ordered AlSeBr$_{0.25}$Cl$_{0.25}$I$_{0.5}$ [#1] by HSE06+D3(BJ) → volume 28 Å³/atom
Ir$_{2}$Ni [#71] by DFT-HSE06 → volume 13 Å³/atom
ScCuIn [#194] by DFT-HSE06 → volume 19 Å³/atom
Ga2NAs [P3m1], -1% biaxial strain in the (0001) plane by HISS → volume 16 Å³/atom
iron [#225], at 2.5 GPa by DFT (LDA) (remark: doubtful) → volume 10 Å³/atom; vs experimental value: Fe (Fm-3m) at ambient pressure: volume 11.58 Å³/atom (diffraction)
ordered GaP$_{0.8}$Sb$_{0.2}$ [#160] by DFT-PBEsol → volume 22 Å³/atom
TaVIr$_{6}$Al$_{4}$ [#139] by AM05 → volume 14 Å³/atom
Ca6Al3GaAs8 [P1] by DFT-PBEsol → volume 24 Å³/atom
ScZn3GaSe6 [R3m] by DFT (LDA) → volume 22 Å³/atom
K$_{2}$NbRuO$_{6}$ [#225] by DFT-r2SCAN → volume 12 Å³/atom
Fe$_{5}$NiGa$_{2}$ [#139] by DFT-r2SCAN → volume 12 Å³/atom
MgTiN2 [R-3m] by PET-OMAD-S+D3(BJ) (machine-learned potential) → volume 9 Å³/atom